Q: What does LDA give for AuCuO (space group Cmme) (at 6 GPa)?
A: The lattice parameter a is 5.914 Å, the b-axis lattice constant is 7.169 Å, the lattice constant c is 3.838 Å, the density is 11.29 g/cm3, the mean nearest-neighbor separation is 1.864 Å and the shortest center-to-vertex distance in the O coordination polyhedron is 1.792 Å.

Q: What does PBEsol give for NaZn2Ge2 (space group No. 139) (ε_[001] = -2%, uniaxial)?
A: The lattice parameter a is 4.197 Å, the lattice constant c is 10.50 Å, the density is 5.370 g/cm3, the mean nearest-neighbor separation is 2.622 Å, the shortest center-to-vertex distance in the Na coordination polyhedron is 3.206 Å and the distance from sodium to the furthest atom in its first coordination sphere is 3.360 Å.

Task: estimate the PBEsol result for aluminium oxide (space group No. 148).
Answer: lattice parameter a 4.814 Å, lattice constant c 13.45 Å, density 3.764 g/cm3 and mean nearest-neighbor separation 1.853 Å
In the lab, Al2O3 (corundum, R-3c) shows a density of 4 g/cm³ (298 K).

Q: What does PBEsol give for MnFeNi2 (space group Cmmm) (-1.2% biaxial strain in the (100) plane)?
A: The lattice parameter a is 4.978 Å, the b-axis lattice constant is 6.999 Å, the lattice constant c is 2.442 Å, the density is 8.907 g/cm3, the mean nearest-neighbor separation is 2.442 Å and the shortest center-to-vertex distance in the Mn coordination polyhedron is 2.442 Å.

Task: estimate the LDA result for ReMoO6 (space group P4212).
Answer: lattice parameter a 5.255 Å, lattice constant c 7.511 Å, density 6.054 g/cm3 and mean nearest-neighbor separation 1.851 Å

Task: estimate the PBE result for CoNi3B2 (space group No. 42).
Answer: lattice parameter a 4.236 Å, b-axis lattice constant 7.038 Å, lattice constant c 7.043 Å, density 8.119 g/cm3, mean nearest-neighbor separation 2.124 Å and shortest center-to-vertex distance in the B coordination polyhedron 2.118 Å

Q: What does PBEsol give for TaNb3O8 (space group No. 65) (ε_[001] = +1%, uniaxial)?
A: The lattice parameter a is 6.935 Å, the b-axis lattice constant is 6.945 Å, the lattice constant c is 5.831 Å, the density is 6.950 g/cm3, the mean nearest-neighbor separation is 2.012 Å and the shortest center-to-vertex distance in the Nb coordination polyhedron is 2.003 Å.

Q: What does PBE+U give for Co2VO5 (space group No. 36)?
A: The lattice parameter a is 3.588 Å, the b-axis lattice constant is 10.19 Å and the lattice constant c is 10.11 Å.

Q: What does PBEsol give for Fe2Co3Pt (space group No. 65) (under biaxial strain of -0.8% in the (100) plane)?
A: The lattice parameter a is 4.126 Å, the b-axis lattice constant is 12.06 Å, the lattice constant c is 2.781 Å, the density is 11.60 g/cm3, the mean nearest-neighbor separation is 2.392 Å and the shortest center-to-vertex distance in the Pt coordination polyhedron is 2.488 Å.

Q: What does PBEsol give for IrPt2NiSi4 (space group No. 6) (under biaxial strain of -1.5% in the (001) plane)?
A: The lattice parameter a is 5.301 Å, the b-axis lattice constant is 3.454 Å, the lattice constant c is 6.010 Å, the density is 11.37 g/cm3, the mean nearest-neighbor separation is 2.369 Å and the shortest center-to-vertex distance in the Ni coordination polyhedron is 2.345 Å.

Task: estimate the PBEsol result for TlPbI2Br (space group No. 47).
Answer: lattice parameter a 4.306 Å, b-axis lattice constant 5.698 Å, lattice constant c 8.334 Å, density 6.052 g/cm3, mean nearest-neighbor separation 3.220 Å and shortest Pb–X distance (X any atom) 2.849 Å

Q: What does PBEsol give for a freestanding sheet of ZrSnSe4 (uniaxially strained in-plane by +1.2%, normal to a shortest lattice vector)?
A: The lattice parameter a is 3.699 Å, the b-axis lattice constant is 6.778 Å, the mean nearest-neighbor separation is 2.684 Å, the vertical distance between the top and bottom atoms is 3.184 Å, the shortest center-to-vertex distance in the Se coordination polyhedron is 2.674 Å and the distance from selenium to the furthest atom in its first coordination sphere is 2.794 Å.

Task: estimate the PBEsol result for Co2Ni2SiGe3 (space group No. 6).
Answer: lattice parameter a 5.280 Å, b-axis lattice constant 3.253 Å, lattice constant c 5.860 Å, density 7.940 g/cm3, mean nearest-neighbor separation 2.300 Å and β angle of the conventional unit cell 90.22 °

Q: What does r²SCAN+rVV10 give for PbGe3Se4 (space group No. 6) (under biaxial strain of -1.5% in the (001) plane)?
A: The lattice parameter a is 4.463 Å, the b-axis lattice constant is 3.859 Å, the lattice constant c is 11.28 Å, the density is 6.333 g/cm3, the mean nearest-neighbor separation is 2.580 Å and the shortest center-to-vertex distance in the Pb coordination polyhedron is 2.862 Å.

Q: What does PBE+D3(BJ) give for SnZrNb2S8 (space group No. 156)?
A: The lattice parameter a is 3.494 Å, the lattice constant c is 22.95 Å, the density is 4.463 g/cm3 and the mean nearest-neighbor separation is 2.517 Å.

Task: estimate the PBE+U result for Li7VO6 (space group No. 146).
Answer: lattice parameter a 5.507 Å and lattice constant c 14.15 Å

Task: estimate the PBE result for Ni6TlIn3 (space group No. 194).
Answer: lattice parameter a 5.282 Å and lattice constant c 13.03 Å

Q: What does PBEsol give for LiBaP (space group P-62m) (+1.6% biaxial strain in the (0001) plane)?
A: The lattice parameter a is 7.674 Å, the lattice constant c is 4.469 Å, the density is 3.831 g/cm3, the mean nearest-neighbor separation is 3.010 Å, the shortest center-to-vertex distance in the Li coordination polyhedron is 2.854 Å and the distance from lithium to the furthest atom in its first coordination sphere is 3.568 Å.

Task: estimate the r2SCAN result for MgZnSiO4 (space group No. 74) (ε_[010] = -2.4%, uniaxial).
Answer: lattice parameter a 5.720 Å, b-axis lattice constant 5.636 Å, lattice constant c 8.175 Å, density 4.581 g/cm3, mean nearest-neighbor separation 1.773 Å and shortest center-to-vertex distance in the Mg coordination polyhedron 2.057 Å

Task: estimate the PBEsol result for VMoCo2Si2 (space group Pmn21).
Answer: lattice parameter a 3.528 Å, b-axis lattice constant 5.975 Å, lattice constant c 6.821 Å, density 7.412 g/cm3, mean nearest-neighbor separation 2.321 Å and shortest center-to-vertex distance in the V coordination polyhedron 2.519 Å

Task: estimate the PBE+D3(BJ) result for beta-bismuth(I) iodide (space group No. 12) (ε_[100] = +3%, uniaxial).
Answer: lattice parameter a 14.90 Å, b-axis lattice constant 4.341 Å, lattice constant c 10.55 Å, density 6.958 g/cm3, mean nearest-neighbor separation 3.089 Å and shortest center-to-vertex distance in the Bi coordination polyhedron 3.038 Å
In experiments on BiI (C2/m), a = 14.359, b = 4.423, c = 10.481 Å (single crystal, 302 K, single-crystal X-ray diffraction, on the paper's own axes).

Q: What does PBEsol give for Na2MgSn (space group No. 194) (ε_[0001] = +1%, uniaxial)?
A: The lattice parameter a is 5.016 Å, the lattice constant c is 10.06 Å, the density is 2.864 g/cm3, the mean nearest-neighbor separation is 3.104 Å, the shortest center-to-vertex distance in the Mg coordination polyhedron is 2.896 Å and the distance from magnesium to the furthest atom in its first coordination sphere is 2.896 Å.
As measured, unstrained Na2MgSn (P63/mmc) has a = 5.049, c = 10.095 Å (293 K, diffraction).

Q: What does PBEsol give for SnGe3Te4 (space group Pm)?
A: The lattice parameter a is 4.308 Å, the b-axis lattice constant is 8.467 Å, the lattice constant c is 6.067 Å, the density is 6.358 g/cm3, the mean nearest-neighbor separation is 2.861 Å and the β angle of the conventional unit cell is 91.39 °.

Task: estimate the PBEsol result for Sn2GeSi3N8 (space group No. 6) (under biaxial strain of +2.25% in the (001) plane).
Answer: lattice parameter a 8.096 Å, b-axis lattice constant 3.165 Å, lattice constant c 7.949 Å, density 4.687 g/cm3, mean nearest-neighbor separation 1.808 Å and shortest center-to-vertex distance in the Ge coordination polyhedron 1.811 Å

Task: estimate the PBEsol result for BaSrTi2O6 (space group Amm2).
Answer: lattice parameter a 7.856 Å, b-axis lattice constant 5.594 Å, lattice constant c 5.606 Å, density 5.617 g/cm3, mean nearest-neighbor separation 2.067 Å and shortest center-to-vertex distance in the O coordination polyhedron 1.885 Å

Task: estimate the PBEsol result for In4GaP3Sb2 (space group No. 160) (under biaxial strain of -3% in the (11-20) plane).
Answer: lattice parameter a 4.204 Å, lattice constant c 51.29 Å, density 5.347 g/cm3, mean nearest-neighbor separation 2.531 Å, shortest center-to-vertex distance in the In coordination polyhedron 2.495 Å and distance from indium to the furthest atom in its first coordination sphere 2.756 Å

Task: estimate the LDA result for BeCd4Zn3Te8 (space group No. 6) (under biaxial strain of -2% in the (100) plane).
Answer: lattice parameter a 7.665 Å, b-axis lattice constant 4.233 Å, lattice constant c 14.01 Å, density 6.124 g/cm3, mean nearest-neighbor separation 2.580 Å and shortest center-to-vertex distance in the Zn coordination polyhedron 2.564 Å

Q: What does LDA give for NbRu2IrO8 (space group No. 35) (ε_[001] = +2%, uniaxial)?
A: The lattice parameter a is 6.360 Å, the b-axis lattice constant is 6.485 Å, the lattice constant c is 6.168 Å, the density is 8.032 g/cm3, the mean nearest-neighbor separation is 1.947 Å and the shortest center-to-vertex distance in the Ru coordination polyhedron is 1.912 Å.

Task: estimate the PBEsol result for Mn3Co6Ga2Si (space group No. 139) (under biaxial strain of +0.5% in the (001) plane).
Answer: lattice parameter a 3.976 Å, lattice constant c 16.79 Å, density 8.585 g/cm3, mean nearest-neighbor separation 2.415 Å, shortest center-to-vertex distance in the Ga coordination polyhedron 2.440 Å and distance from gallium to the furthest atom in its first coordination sphere 2.459 Å

Q: What does LDA give for NiCuAl6 (space group No. 187) (P = 6 GPa)?
A: The lattice parameter a is 4.152 Å, the lattice constant c is 7.383 Å, the density is 4.280 g/cm3, the mean nearest-neighbor separation is 2.396 Å, the shortest center-to-vertex distance in the Ni coordination polyhedron is 2.382 Å and the distance from nickel to the furthest atom in its first coordination sphere is 2.716 Å.

Q: What does PBE+D3(BJ) give for TiMoS4 (space group No. 187) (P = 6 GPa)?
A: The lattice parameter a is 3.162 Å, the lattice constant c is 11.24 Å, the density is 4.640 g/cm3, the mean nearest-neighbor separation is 2.385 Å, the shortest center-to-vertex distance in the Ti coordination polyhedron is 2.378 Å and the distance from titanium to the furthest atom in its first coordination sphere is 2.378 Å.

Task: estimate the PBE result for Zr2CrSi6 (space group C222) (-2.4% biaxial strain in the (100) plane).
Answer: lattice parameter a 4.860 Å, b-axis lattice constant 8.330 Å, lattice constant c 6.502 Å, density 5.084 g/cm3, mean nearest-neighbor separation 2.510 Å and shortest center-to-vertex distance in the Zr coordination polyhedron 2.602 Å